DFT results

When PbTa2V2O11 (Cm) is measured, the band gap is 2.24 eV (powder, UV-vis diffuse reflectance). With WC, we obtain for PbTa2V2O11 (space group R-3m) a computed bandgap of 2.62 eV.
With r2SCAN+rVV10, we obtain for neutral V(Mo) (site 1 of 2) in TaMo2ReSe8 (space group Pmm2) (24-atom host supercell) a density of states within about 0.4 eV of the Fermi energy of 0.366 states/eV per atom, a spin polarization P close to the Fermi level of 0.90 % and a maximum site-projected spin moment of 0.339 Bohr magnetons.
Calculations on neutral Cu(i) in KBaVF6 (space group P3m1) (27-atom host supercell) with HISS yield a computed energy separation between the highest filled and lowest empty states of 0.786 eV, a net μ_spin per cell of 7 Bohr magnetons and a maximum site-projected spin moment of 2.070 Bohr magnetons.
Calculations on the (110) surface of Ti5In4 (space group I4/mmm) (21.4 Å film) with mBEEF yield a density of states within about 0.2 eV of the Fermi energy of 0.833 states/eV per atom.